Relaxed structures from a DFT study of interstitial Ni in ZrO2 (Pca21)

They can include metastable forms and reference structures, such as a clean host or a free molecule. Learned potentials proposed many of the starting structures, and made any amorphous part.

A periodic cell (NiO64Zr32, charge +2, atomic moments summing to 1.9 μB), relaxed in r2SCAN with forces of up to 0.43 eV/Å left:
97
Lattice="10.5722 0 0 5.2861 -10.1442 0 5.2861 0 -10.1948" pbc="T T T"
O 9.338 -4.868 -8.959
O 14.636 -9.959 -8.922
O 19.98 -9.912 -8.889
O 17.299 -5.303 -8.925
O 12.023 -5.218 -8.946
O 14.65 -4.872 -8.94
O 11.939 -0.252 -8.948
O 6.72 -0.149 -8.922
O 11.346 -7.823 -8.476
O 16.507 -7.945 -8.426
O 13.922 -7.247 -8.393
O 6.004 -2.92 -8.415
O 11.267 -2.915 -8.371
O 8.615 -2.194 -8.379
O 13.925 -2.161 -8.386
O 8.692 -7.328 -8.273
Zr 18.057 -9.003 -7.658
Zr 15.683 -6.226 -7.662
Zr 10.472 -6.041 -7.692
Zr 7.762 -3.907 -7.671
Zr 13.08 -3.86 -7.66
Zr 10.369 -1.231 -7.664
Zr 13.116 -8.952 -7.645
Zr 5.152 -1.288 -7.649
Ni 9.972 -8.619 -7.476
O 14.392 -9.983 -6.359
O 9.077 -9.932 -6.384
O 6.515 -5.255 -6.385
O 11.819 -5.223 -6.373
O 9.171 -4.889 -6.392
O 14.446 -4.879 -6.383
O 11.714 -0.188 -6.369
O 6.416 -0.109 -6.385
O 9.947 -7.322 -5.932
O 15.15 -7.27 -5.855
O 7.192 -2.854 -5.88
O 7.174 -7.953 -5.844
O 12.533 -7.955 -5.813
O 12.508 -2.863 -5.84
O 4.574 -2.197 -5.848
O 9.851 -2.207 -5.825
Zr 15.979 -8.955 -5.067
Zr 8.1 -6.277 -5.143
Zr 13.4 -6.265 -5.104
Zr 5.455 -3.904 -5.11
Zr 10.751 -3.869 -5.084
Zr 8.09 -1.21 -5.095
Zr 13.375 -1.199 -5.095
Zr 10.797 -8.955 -4.93
O 6.739 -5.291 -3.852
O 9.362 -4.91 -3.851
O 9.385 -10.008 -3.81
O 14.657 -9.984 -3.8
O 12.012 -5.275 -3.829
O 14.665 -4.904 -3.83
O 6.752 -0.192 -3.808
O 12.017 -0.196 -3.835
O 8.714 -7.326 -3.392
O 6.019 -7.975 -3.267
O 13.963 -7.287 -3.293
O 6.022 -2.904 -3.3
O 11.302 -2.907 -3.274
O 3.373 -2.22 -3.3
O 8.662 -2.22 -3.3
O 11.342 -7.955 -3.212
Zr 7.8 -8.975 -2.587
Zr 5.148 -6.267 -2.564
Zr 10.421 -6.241 -2.564
Zr 7.788 -3.915 -2.583
Zr 13.083 -3.91 -2.562
Zr 10.429 -1.219 -2.561
Zr 13.11 -8.97 -2.52
Zr 5.146 -1.228 -2.544
O 9.157 -9.974 -1.282
O 14.473 -9.98 -1.256
O 6.529 -5.267 -1.291
O 11.828 -5.3 -1.28
O 3.884 -4.909 -1.286
O 9.173 -4.897 -1.3
O 1.254 -0.221 -1.301
O 6.527 -0.203 -1.287
O 7.239 -7.958 -0.779
O 9.855 -7.277 -0.774
O 7.228 -2.876 -0.756
O 12.529 -7.996 -0.682
O 4.574 -7.284 -0.744
O 1.95 -2.904 -0.737
O 4.581 -2.195 -0.733
O 9.873 -2.208 -0.731
Zr 5.505 -8.982 -0.108
Zr 10.706 -8.988 -0.061
Zr 8.109 -6.264 -0.023
Zr 13.389 -6.28 -0.026
Zr 5.468 -3.881 -0.047
Zr 10.757 -3.916 -0.047
Zr 2.8 -1.192 -0.011
Zr 8.1 -1.21 -0.024

A periodic cell (NiO64Zr32), relaxed in r2SCAN with forces of up to 0.23 eV/Å left:
97
Lattice="10.5722 0 0 5.2861 -10.1442 0 5.2861 0 -10.1948" pbc="T T T"
O 19.864 -10 -9.007
O 11.932 -0.237 -8.954
O 14.611 -9.96 -8.944
O 17.284 -5.281 -8.927
O 12.017 -5.22 -8.926
O 9.343 -4.868 -8.939
O 14.648 -4.889 -8.926
O 6.695 -0.18 -8.948
O 11.395 -7.81 -8.536
O 16.541 -7.961 -8.412
O 8.659 -7.271 -8.355
O 13.942 -7.27 -8.369
O 6.008 -2.891 -8.394
O 11.271 -2.902 -8.36
O 8.628 -2.187 -8.377
O 13.928 -2.19 -8.387
Zr 18.203 -8.987 -7.689
Zr 15.692 -6.253 -7.661
Zr 7.754 -3.893 -7.664
Zr 13.079 -3.868 -7.658
Zr 5.141 -1.184 -7.667
Zr 10.39 -1.195 -7.676
Zr 13.035 -8.977 -7.641
Zr 10.434 -6.123 -7.638
Ni 10.126 -8.623 -7.471
O 14.467 -9.951 -6.391
O 9.181 -9.931 -6.422
O 6.518 -5.274 -6.385
O 11.825 -5.244 -6.363
O 14.452 -4.882 -6.379
O 9.171 -4.849 -6.384
O 11.799 -0.212 -6.39
O 6.604 -0.323 -6.33
O 7.218 -7.973 -5.848
O 12.563 -7.977 -5.809
O 15.174 -7.252 -5.822
O 7.246 -2.933 -5.808
O 12.523 -2.883 -5.813
O 4.586 -2.196 -5.841
O 9.884 -2.188 -5.822
O 9.895 -7.185 -5.737
Zr 10.811 -8.979 -5.08
Zr 16.017 -8.971 -5.115
Zr 8.108 -6.269 -5.12
Zr 13.403 -6.255 -5.104
Zr 5.467 -3.899 -5.113
Zr 10.748 -3.883 -5.089
Zr 8.119 -1.208 -5.11
Zr 13.399 -1.192 -5.116
O 9.37 -9.977 -3.849
O 14.652 -9.975 -3.842
O 6.716 -5.278 -3.826
O 12.01 -5.269 -3.824
O 9.354 -4.879 -3.823
O 14.653 -4.894 -3.828
O 6.737 -0.192 -3.812
O 12.006 -0.204 -3.849
O 5.995 -7.978 -3.288
O 11.305 -7.954 -3.254
O 8.638 -7.27 -3.287
O 13.938 -7.268 -3.286
O 5.999 -2.897 -3.282
O 11.289 -2.904 -3.27
O 3.354 -2.203 -3.291
O 8.643 -2.21 -3.266
Zr 7.779 -8.97 -2.591
Zr 13.069 -8.96 -2.555
Zr 5.138 -6.269 -2.566
Zr 10.406 -6.259 -2.569
Zr 7.771 -3.911 -2.561
Zr 13.066 -3.905 -2.557
Zr 5.132 -1.199 -2.572
Zr 10.41 -1.205 -2.577
O 9.148 -9.972 -1.3
O 14.446 -9.98 -1.318
O 6.501 -5.283 -1.272
O 11.793 -5.28 -1.28
O 3.868 -4.904 -1.281
O 9.14 -4.907 -1.273
O 1.231 -0.216 -1.304
O 6.507 -0.202 -1.29
O 7.227 -7.97 -0.784
O 4.564 -7.294 -0.757
O 12.512 -7.986 -0.708
O 9.856 -7.274 -0.744
O 1.944 -2.901 -0.731
O 7.217 -2.906 -0.734
O 4.579 -2.194 -0.738
O 9.865 -2.209 -0.744
Zr 5.462 -8.989 -0.08
Zr 10.706 -8.983 -0.044
Zr 8.085 -6.284 -0.001
Zr 13.384 -6.278 -0.01
Zr 5.459 -3.889 -0.024
Zr 10.737 -3.904 -0.021
Zr 2.803 -1.193 -0.024
Zr 8.089 -1.194 -0.042

A periodic cell (NiO64Zr32, charge +3, atomic moments summing to 0.9 μB), relaxed in r2SCAN with forces of up to 0.49 eV/Å left:
97
Lattice="10.5722 0 0 5.2861 -10.1442 0 5.2861 0 -10.1948" pbc="T T T"
O 12.011 -5.225 -8.956
O 9.322 -4.851 -8.968
O 14.645 -9.963 -8.917
O 17.29 -5.306 -8.928
O 14.635 -4.858 -8.944
O 11.946 -0.239 -8.95
O 6.727 -0.137 -8.92
O 20.032 -9.81 -8.809
O 16.478 -7.934 -8.432
O 11.269 -7.841 -8.424
O 13.881 -7.245 -8.393
O 6.009 -2.925 -8.414
O 11.281 -2.911 -8.39
O 8.613 -2.192 -8.37
O 13.935 -2.117 -8.376
O 8.662 -7.302 -8.265
Zr 18 -8.974 -7.659
Zr 15.662 -6.208 -7.658
Zr 10.471 -6.001 -7.704
Zr 7.759 -3.909 -7.669
Zr 13.08 -3.846 -7.665
Zr 10.372 -1.238 -7.663
Zr 13.134 -8.967 -7.624
Zr 5.191 -1.298 -7.641
Ni 9.926 -8.622 -7.469
O 9.115 -9.859 -6.389
O 6.501 -5.251 -6.39
O 11.817 -5.218 -6.379
O 9.168 -4.922 -6.389
O 14.439 -4.868 -6.385
O 6.461 -0.15 -6.364
O 11.726 -0.185 -6.367
O 14.414 -9.985 -6.346
O 9.99 -7.401 -6.051
O 15.15 -7.269 -5.859
O 7.196 -2.868 -5.87
O 12.549 -7.975 -5.798
O 17.736 -7.946 -5.844
O 12.51 -2.855 -5.844
O 4.578 -2.167 -5.847
O 9.852 -2.221 -5.834
Zr 8.067 -6.268 -5.137
Zr 13.403 -6.269 -5.103
Zr 5.446 -3.895 -5.111
Zr 10.754 -3.871 -5.077
Zr 8.103 -1.223 -5.089
Zr 13.371 -1.2 -5.088
Zr 15.974 -8.954 -5.049
Zr 10.84 -8.99 -4.916
O 6.733 -5.295 -3.865
O 9.358 -4.922 -3.861
O 9.393 -10.02 -3.817
O 14.667 -9.991 -3.774
O 12.009 -5.279 -3.833
O 14.663 -4.909 -3.835
O 6.766 -0.203 -3.792
O 12.025 -0.194 -3.833
O 8.737 -7.343 -3.441
O 6.032 -7.974 -3.255
O 13.969 -7.295 -3.293
O 6.019 -2.913 -3.299
O 11.302 -2.908 -3.276
O 3.368 -2.225 -3.315
O 8.669 -2.229 -3.292
O 11.355 -7.959 -3.217
Zr 7.812 -8.976 -2.592
Zr 5.143 -6.269 -2.565
Zr 10.425 -6.247 -2.57
Zr 7.791 -3.923 -2.597
Zr 13.084 -3.913 -2.569
Zr 13.119 -8.973 -2.501
Zr 5.145 -1.238 -2.544
Zr 10.433 -1.23 -2.543
O 9.155 -9.977 -1.284
O 6.535 -5.268 -1.302
O 11.831 -5.302 -1.289
O 3.886 -4.907 -1.294
O 9.181 -4.892 -1.31
O 1.26 -0.219 -1.303
O 6.521 -0.209 -1.285
O 14.47 -9.984 -1.205
O 7.235 -7.952 -0.766
O 9.844 -7.28 -0.791
O 7.225 -2.883 -0.769
O 12.52 -7.994 -0.677
O 4.569 -7.279 -0.737
O 1.946 -2.902 -0.742
O 4.577 -2.197 -0.736
O 9.871 -2.204 -0.711
Zr 5.517 -8.972 -0.128
Zr 10.694 -8.993 -0.073
Zr 5.457 -3.888 -0.065
Zr 10.762 -3.92 -0.054
Zr 8.114 -6.251 -0.035
Zr 13.376 -6.272 -0.044
Zr 2.8 -1.194 -0.007
Zr 8.07 -1.245 -0.03

A periodic cell (NiO64Zr32, charge -1, net moment 1 μB), relaxed in HSE06 with forces of up to 0.13 eV/Å left:
97
Lattice="10.5722 0 0 5.2861 -10.1442 0 5.2861 0 -10.1948" pbc="T T T"
Zr 18.678 -6.283 -10.19
Zr 10.741 -3.873 -10.172
Zr 16.012 -3.909 -10.185
Zr 13.315 -6.352 -10.113
O 14.648 -10.009 -8.973
O 19.932 -9.989 -9.001
O 6.713 -0.178 -8.979
O 17.317 -5.279 -8.91
O 12.059 -5.145 -8.893
O 9.379 -4.923 -8.92
O 14.676 -4.911 -8.898
O 11.979 -0.207 -8.945
O 11.482 -7.659 -8.811
O 16.561 -7.949 -8.405
O 6.021 -2.887 -8.392
O 11.29 -2.855 -8.367
O 8.646 -2.224 -8.403
O 13.956 -2.195 -8.413
O 8.705 -7.322 -8.33
O 13.954 -7.29 -8.338
Zr 18.204 -8.986 -7.65
Ni 10.218 -8.626 -7.727
Zr 5.166 -1.161 -7.65
Zr 10.377 -1.18 -7.668
Zr 12.895 -8.953 -7.579
Zr 15.687 -6.263 -7.637
Zr 10.453 -6.171 -7.57
Zr 7.759 -3.891 -7.646
Zr 13.094 -3.845 -7.637
O 9.118 -9.987 -6.415
O 14.437 -9.957 -6.396
O 6.512 -5.271 -6.368
O 9.173 -4.851 -6.374
O 14.447 -4.886 -6.361
O 11.762 -0.186 -6.398
O 11.826 -5.238 -6.337
O 6.617 -0.396 -6.298
O 7.21 -7.96 -5.843
O 12.568 -7.953 -5.762
O 15.169 -7.25 -5.817
O 7.252 -2.951 -5.805
O 12.504 -2.871 -5.828
O 4.576 -2.225 -5.849
O 9.873 -2.2 -5.826
O 9.877 -7.138 -5.684
Zr 10.793 -8.959 -5.172
Zr 15.992 -8.971 -5.118
Zr 8.106 -6.26 -5.094
Zr 13.412 -6.237 -5.071
Zr 5.478 -3.888 -5.095
Zr 10.742 -3.887 -5.074
Zr 8.12 -1.208 -5.098
Zr 13.393 -1.205 -5.106
O 9.372 -9.986 -3.875
O 11.997 -0.201 -3.877
O 14.649 -9.991 -3.845
O 6.728 -5.264 -3.792
O 12.023 -5.243 -3.802
O 9.364 -4.884 -3.794
O 14.669 -4.901 -3.81
O 6.731 -0.166 -3.81
O 5.987 -7.974 -3.316
O 11.297 -7.931 -3.252
O 8.635 -7.279 -3.295
O 13.942 -7.278 -3.295
O 6.01 -2.873 -3.292
O 11.299 -2.884 -3.287
O 3.361 -2.212 -3.297
O 8.649 -2.232 -3.264
Zr 7.787 -8.988 -2.64
Zr 13.035 -8.945 -2.558
Zr 5.135 -6.278 -2.554
Zr 5.137 -1.182 -2.582
Zr 10.394 -1.215 -2.579
Zr 10.381 -6.28 -2.531
Zr 7.768 -3.917 -2.515
Zr 13.06 -3.895 -2.529
O 9.143 -9.983 -1.323
O 14.431 -9.998 -1.326
O 11.758 -5.264 -1.262
O 3.828 -4.927 -1.264
O 1.238 -0.226 -1.341
O 6.493 -0.185 -1.285
O 6.446 -5.259 -1.235
O 9.084 -4.944 -1.232
O 7.232 -7.963 -0.905
O 4.526 -7.324 -0.811
O 4.57 -2.216 -0.763
O 9.858 -2.232 -0.759
O 12.498 -7.961 -0.717
O 9.835 -7.297 -0.718
O 1.931 -2.894 -0.733
O 7.207 -2.871 -0.735
Zr 5.505 -8.978 -0.151
Zr 10.705 -8.987 -0.026
Zr 2.82 -1.194 -0.026
Zr 8.102 -1.192 -0.027

A periodic cell (NiO64Zr32, charge +2), relaxed in HSE06 with forces of up to 0.14 eV/Å left:
97
Lattice="10.5722 0 0 5.2861 -10.1442 0 5.2861 0 -10.1948" pbc="T T T"
Zr 10.684 -8.955 -10.159
Zr 8.044 -1.269 -10.157
Ni 13.802 -8.712 -9.961
O 19.95 -9.974 -8.896
O 14.706 -9.907 -8.93
O 12.015 -5.205 -8.932
O 17.312 -5.231 -8.936
O 9.38 -4.878 -8.926
O 14.649 -4.934 -8.928
O 6.718 -0.206 -8.867
O 12.075 -0.138 -8.921
O 13.824 -7.43 -8.594
O 11.244 -7.964 -8.352
O 16.636 -7.91 -8.399
O 8.656 -7.268 -8.408
O 6.018 -2.877 -8.398
O 11.297 -2.829 -8.403
O 8.652 -2.195 -8.394
O 13.948 -2.22 -8.394
Zr 15.723 -6.259 -7.665
Zr 18.382 -8.944 -7.599
Zr 10.398 -6.264 -7.643
Zr 7.772 -3.891 -7.643
Zr 13.04 -3.863 -7.627
Zr 5.115 -1.21 -7.639
Zr 10.413 -1.178 -7.638
Zr 12.945 -8.992 -7.487
O 14.383 -10.009 -6.353
O 6.475 -5.269 -6.401
O 11.773 -5.248 -6.379
O 9.124 -4.913 -6.376
O 14.421 -4.918 -6.396
O 11.75 -0.165 -6.38
O 9.114 -9.992 -6.326
O 6.442 -0.177 -6.323
O 15.075 -7.328 -5.965
O 9.851 -2.221 -5.865
O 7.191 -7.945 -5.817
O 12.445 -7.934 -5.794
O 9.826 -7.294 -5.849
O 7.205 -2.89 -5.843
O 12.488 -2.875 -5.841
O 4.551 -2.226 -5.843
Zr 15.995 -8.959 -5.121
Zr 8.096 -6.263 -5.094
Zr 13.377 -6.241 -5.101
Zr 5.439 -3.9 -5.127
Zr 10.719 -3.893 -5.098
Zr 8.086 -1.223 -5.078
Zr 13.368 -1.217 -5.082
Zr 10.688 -8.955 -5.04
O 9.35 -9.977 -3.753
O 14.657 -9.971 -3.819
O 12.002 -5.255 -3.835
O 6.708 -5.237 -3.842
O 9.355 -4.9 -3.831
O 14.643 -4.894 -3.845
O 6.723 -0.181 -3.821
O 11.991 -0.184 -3.84
O 11.305 -7.952 -3.262
O 6.008 -7.928 -3.317
O 8.664 -7.282 -3.299
O 13.969 -7.277 -3.337
O 11.296 -2.867 -3.3
O 6.008 -2.848 -3.317
O 3.37 -2.199 -3.276
O 8.661 -2.194 -3.29
Zr 7.723 -8.957 -2.635
Zr 13.097 -8.973 -2.603
Zr 10.43 -6.264 -2.55
Zr 5.127 -6.243 -2.564
Zr 7.768 -3.87 -2.594
Zr 13.045 -3.896 -2.581
Zr 5.146 -1.224 -2.546
Zr 10.426 -1.181 -2.536
O 14.42 -9.959 -1.264
O 6.52 -5.212 -1.296
O 11.816 -5.238 -1.289
O 3.885 -4.86 -1.289
O 9.174 -4.813 -1.302
O 6.523 -0.172 -1.29
O 1.18 -0.118 -1.264
O 9.015 -9.841 -1.154
O 12.601 -7.91 -0.783
O 7.254 -7.848 -0.764
O 1.918 -2.875 -0.767
O 7.208 -2.858 -0.765
O 4.621 -7.249 -0.75
O 9.936 -7.201 -0.723
O 9.884 -2.181 -0.723
O 4.561 -2.146 -0.738
Zr 8.091 -6.056 -0.055
Zr 11.008 -8.894 -0.014
Zr 13.427 -6.199 -0.002
Zr 10.756 -3.885 -0.008
Zr 5.454 -3.846 -0.006
Zr 8.121 -1.208 -0.002

A periodic cell (NiO64Zr32, charge +2), relaxed in HSE06 with forces of up to 0.11 eV/Å left:
97
Lattice="10.5722 0 0 5.2861 -10.1442 0 5.2861 0 -10.1948" pbc="T T T"
Zr 10.684 -8.948 -10.163
Zr 18.708 -6.203 -10.193
Zr 8.053 -1.284 -10.159
Zr 13.413 -1.215 -10.192
Ni 13.804 -8.696 -9.98
O 19.977 -9.983 -8.892
O 14.742 -9.927 -8.935
O 12.016 -5.196 -8.924
O 17.313 -5.223 -8.931
O 9.382 -4.88 -8.923
O 14.655 -4.927 -8.927
O 6.772 -0.151 -8.887
O 12.1 -0.136 -8.912
O 13.841 -7.396 -8.563
O 11.258 -7.942 -8.358
O 16.64 -7.906 -8.401
O 8.661 -7.273 -8.414
O 6.036 -2.846 -8.422
O 11.309 -2.82 -8.414
O 8.663 -2.205 -8.4
O 13.961 -2.225 -8.397
Zr 15.718 -6.26 -7.663
Zr 18.389 -8.939 -7.594
Zr 10.397 -6.263 -7.636
Zr 7.773 -3.89 -7.64
Zr 13.044 -3.855 -7.62
Zr 5.131 -1.204 -7.634
Zr 10.421 -1.179 -7.637
Zr 12.964 -8.96 -7.468
O 14.385 -10.009 -6.352
O 6.467 -5.26 -6.397
O 11.768 -5.243 -6.372
O 9.116 -4.912 -6.369
O 14.417 -4.914 -6.39
O 11.751 -0.16 -6.379
O 9.113 -9.991 -6.326
O 6.443 -0.165 -6.329
O 15.063 -7.335 -5.969
O 9.819 -7.299 -5.855
O 7.194 -2.877 -5.855
O 4.55 -2.226 -5.854
O 9.844 -2.226 -5.869
O 7.182 -7.937 -5.824
O 12.436 -7.921 -5.786
O 12.481 -2.87 -5.844
Zr 15.994 -8.957 -5.119
Zr 8.088 -6.263 -5.09
Zr 13.376 -6.232 -5.093
Zr 5.435 -3.893 -5.12
Zr 10.713 -3.892 -5.092
Zr 8.083 -1.223 -5.076
Zr 13.369 -1.218 -5.084
Zr 10.682 -8.956 -5.039
O 9.348 -9.98 -3.763
O 14.656 -9.973 -3.817
O 11.999 -5.258 -3.828
O 6.71 -5.236 -3.837
O 9.355 -4.909 -3.823
O 14.642 -4.898 -3.841
O 6.722 -0.178 -3.822
O 11.99 -0.186 -3.843
O 11.298 -7.956 -3.256
O 6.005 -7.926 -3.327
O 8.664 -7.292 -3.306
O 13.966 -7.281 -3.337
O 11.296 -2.865 -3.304
O 6.009 -2.845 -3.32
O 3.37 -2.208 -3.288
O 8.663 -2.203 -3.3
Zr 7.719 -8.964 -2.636
Zr 13.096 -8.975 -2.597
Zr 5.125 -6.249 -2.56
Zr 7.765 -3.869 -2.587
Zr 13.043 -3.899 -2.58
Zr 10.422 -6.275 -2.543
Zr 5.14 -1.217 -2.544
Zr 10.425 -1.182 -2.535
O 14.417 -9.963 -1.259
O 11.799 -5.25 -1.281
O 6.509 -5.21 -1.29
O 3.873 -4.866 -1.286
O 9.167 -4.833 -1.296
O 6.527 -0.184 -1.287
O 1.174 -0.117 -1.267
O 9.022 -9.883 -1.189
O 12.597 -7.909 -0.784
O 7.218 -7.833 -0.788
O 4.611 -7.251 -0.754
O 1.915 -2.878 -0.779
O 7.21 -2.86 -0.766
O 9.895 -7.256 -0.71
O 4.559 -2.16 -0.747
O 9.881 -2.192 -0.735
Zr 11.024 -8.915 -0.001
Zr 8.074 -6.053 -0.041
Zr 10.752 -3.887 -0.007
Zr 5.45 -3.847 -0.004

A periodic cell (NiO64Zr32, charge +3, net moment 1 μB), relaxed in DD-RSH-CAM with forces of up to 0.13 eV/Å left:
97
Lattice="10.5722 0 0 5.2861 -10.1442 0 5.2861 0 -10.1948" pbc="T T T"
Zr 16.429 -8.897 -10.168
Zr 18.71 -6.205 -10.172
Zr 10.739 -3.853 -10.185
Zr 8.033 -1.367 -10.168
Zr 13.437 -1.251 -10.174
Zr 10.698 -8.954 -10.121
Ni 13.813 -8.781 -9.98
O 12.401 -9.969 -9.072
O 14.933 -9.891 -9.019
O 20.141 -10.091 -8.862
O 12.033 -5.177 -8.902
O 17.343 -5.161 -8.911
O 14.685 -4.981 -8.916
O 9.399 -4.888 -8.904
O 12.249 -0.068 -8.902
O 13.856 -7.454 -8.632
O 8.692 -7.315 -8.462
O 11.329 -2.78 -8.457
O 6.112 -2.711 -8.547
O 16.714 -7.834 -8.418
O 13.981 -2.308 -8.417
O 8.687 -2.2 -8.432
O 11.268 -7.891 -8.325
Zr 10.373 -6.268 -7.609
Zr 15.728 -6.27 -7.638
Zr 7.783 -3.867 -7.626
Zr 13.017 -3.87 -7.586
Zr 10.416 -1.188 -7.631
Zr 18.411 -8.901 -7.523
Zr 5.078 -1.31 -7.524
Zr 12.989 -8.834 -7.352
O 14.339 -10.056 -6.376
O 6.424 -5.25 -6.375
O 14.38 -4.946 -6.364
O 6.394 -0.114 -6.413
O 11.688 -0.135 -6.379
O 9.045 -10.051 -6.278
O 11.716 -5.237 -6.344
O 9.053 -4.937 -6.344
O 14.924 -7.436 -6.082
O 9.718 -7.371 -5.899
O 12.414 -2.858 -5.874
O 7.09 -2.827 -5.934
O 9.783 -2.277 -5.929
O 17.665 -7.904 -5.835
O 4.465 -2.297 -5.846
O 12.338 -7.884 -5.721
Zr 15.948 -8.966 -5.115
Zr 8.063 -6.279 -5.053
Zr 13.343 -6.226 -5.054
Zr 5.414 -3.929 -5.076
Zr 10.666 -3.896 -5.07
Zr 8.056 -1.25 -5.094
Zr 10.628 -8.981 -5.025
Zr 13.304 -1.256 -5.037
O 6.7 -0.197 -3.86
O 11.959 -0.184 -3.852
O 14.629 -10.006 -3.826
O 11.984 -5.273 -3.8
O 6.709 -5.227 -3.817
O 9.364 -4.966 -3.802
O 14.63 -4.937 -3.821
O 9.324 -10.022 -3.731
O 13.981 -7.328 -3.379
O 11.3 -2.854 -3.352
O 8.656 -2.267 -3.378
O 11.273 -7.984 -3.253
O 6.001 -7.922 -3.34
O 8.656 -7.339 -3.315
O 6.01 -2.852 -3.335
O 3.363 -2.256 -3.3
Zr 7.693 -8.997 -2.64
Zr 13.084 -9.002 -2.615
Zr 7.766 -3.883 -2.562
Zr 13.017 -3.92 -2.567
Zr 5.109 -6.278 -2.53
Zr 10.408 -6.322 -2.524
Zr 5.136 -1.248 -2.54
Zr 10.394 -1.199 -2.537
O 11.749 -5.276 -1.254
O 6.492 -5.233 -1.266
O 3.841 -4.897 -1.276
O 9.144 -4.91 -1.281
O 6.504 -0.189 -1.294
O 1.092 -0.124 -1.291
O 14.371 -9.997 -1.248
O 8.912 -9.947 -1.184
O 12.628 -7.866 -0.853
O 4.64 -7.267 -0.756
O 7.189 -2.861 -0.792
O 12.438 -2.897 -0.839
O 9.826 -2.264 -0.81
O 4.528 -2.2 -0.776
O 7.272 -7.891 -0.746
O 9.839 -7.407 -0.683
Zr 8.054 -6.066 -0.009
Zr 10.74 -3.9 -0.007

A periodic cell (NiO64Zr32, charge +2, net moment 2 μB), relaxed in DD-RSH-CAM:
97
Lattice="10.5722 0 0 5.2861 -10.1442 0 5.2861 0 -10.1948" pbc="T T T"
Zr 10.813 -8.908 -10.178
Zr 16.026 -8.805 -10.175
Zr 18.67 -6.287 -10.186
Zr 16.053 -3.933 -10.182
Zr 8.084 -1.209 -10.154
Zr 13.766 -1.211 -10.133
Ni 11.174 -1.382 -9.998
O 9.785 -0.185 -9.079
O 12.349 -0.098 -9.031
O 20.244 -10.1 -8.903
O 17.324 -5.251 -8.907
O 12.036 -5.207 -8.92
O 9.387 -4.958 -8.9
O 14.685 -4.963 -8.908
O 6.98 -0.046 -8.889
O 8.695 -7.354 -8.461
O 14.03 -7.41 -8.527
O 6.047 -2.84 -8.459
O 11.262 -2.78 -8.525
O 11.335 -7.859 -8.41
O 16.611 -7.911 -8.423
O 8.643 -2.273 -8.353
O 14.044 -2.29 -8.394
Zr 18.36 -8.937 -7.621
Zr 10.384 -6.277 -7.598
Zr 15.697 -6.263 -7.625
Zr 7.733 -3.886 -7.617
Zr 13.045 -3.878 -7.644
Zr 13.017 -8.838 -7.531
Zr 5.207 -1.264 -7.517
Zr 10.355 -1.33 -7.386
O 9.063 -10.012 -6.379
O 14.333 -10.037 -6.416
O 11.73 -5.213 -6.359
O 14.348 -4.902 -6.363
O 11.704 -0.116 -6.382
O 6.417 -5.217 -6.34
O 9.07 -4.915 -6.343
O 6.42 -0.099 -6.311
O 12.327 -2.752 -6.007
O 17.706 -7.881 -5.894
O 9.767 -7.3 -5.886
O 15.025 -7.329 -5.929
O 7.083 -2.78 -5.913
O 12.399 -7.857 -5.843
O 4.475 -2.236 -5.824
O 9.712 -2.271 -5.738
Zr 10.665 -8.907 -5.061
Zr 15.984 -8.914 -5.096
Zr 8.033 -6.257 -5.062
Zr 13.351 -6.232 -5.061
Zr 5.415 -3.878 -5.051
Zr 13.314 -1.187 -5.117
Zr 10.708 -3.925 -5.045
Zr 7.999 -1.174 -5.044
O 14.623 -9.963 -3.856
O 9.316 -9.961 -3.848
O 6.73 -5.185 -3.801
O 12.004 -5.206 -3.814
O 9.35 -4.888 -3.795
O 14.652 -4.926 -3.806
O 11.983 -0.151 -3.829
O 6.678 -0.139 -3.795
O 6.008 -7.897 -3.368
O 3.345 -2.221 -3.358
O 11.288 -7.897 -3.323
O 8.652 -7.296 -3.338
O 13.934 -7.302 -3.321
O 6.014 -2.813 -3.322
O 11.316 -2.831 -3.349
O 8.626 -2.172 -3.265
Zr 10.388 -6.241 -2.56
Zr 5.055 -1.151 -2.627
Zr 10.432 -1.149 -2.602
Zr 7.754 -8.96 -2.541
Zr 13.028 -8.943 -2.533
Zr 5.115 -6.283 -2.546
Zr 13.046 -3.855 -2.519
Zr 7.753 -3.82 -2.511
O 9.035 -10.025 -1.293
O 14.442 -9.95 -1.284
O 6.484 -5.22 -1.276
O 11.757 -5.243 -1.275
O 3.829 -4.938 -1.262
O 9.097 -4.877 -1.253
O 1.169 -0.16 -1.258
O 6.322 -0.103 -1.291
O 7.196 -7.884 -0.815
O 12.475 -7.906 -0.793
O 4.569 -7.283 -0.772
O 9.815 -7.258 -0.82
O 1.953 -2.882 -0.755
O 4.544 -2.319 -0.832
O 9.954 -2.27 -0.84
O 7.187 -2.721 -0.686
Zr 8.097 -6.25 -0.005
Zr 5.396 -4.05 -0.009
